Simulation summary

vdW-DF3-opt2 gives YNi2B2C (yttrium nickel borocarbide) [I4/mmm, #139] a volume of 11 Å³ per atom. OFR2 predicts that anti-La2O3-type Mg3Sb2 has a volume of 25 Å³ per atom. Measurements on it find a volume of 26.18 Å³/atom (diffraction). BEEF-vdW gives 3R-zirconium dichloride [R3m, #160] a volume of 23 Å³ per atom. Measurements on it find a volume of 21.33 Å³/atom (diffraction). HSE06 gives RbCaF3 [Pm-3m] a volume of 18 Å³ per atom. Measurements on it find a volume of 17.56 Å³/atom (diffraction). optB88-vdW predicts that Ni2Mo3O8 (nickel molybdenum oxide) [P63mc, #186] has a volume of 11 Å³ per atom. revTPSS gives CaI2 (calcium iodide) [P-3m1, #164] (remark: it relaxed far from the starting structure) a volume of 52 Å³ per atom. RPBE predicts that Ba3Zr2S7 [P42/mnm] has a volume of 28 Å³ per atom. Experimentally, it has a volume of 26.32 Å³/atom (153 K, diffraction). revTPSS gives YbAs (ytterbium arsenide) [Fm-3m, #225] a volume of 23 Å³ per atom. In experiments on YbAs (Fm-3m), the volume is 23.12 Å³/atom (diffraction).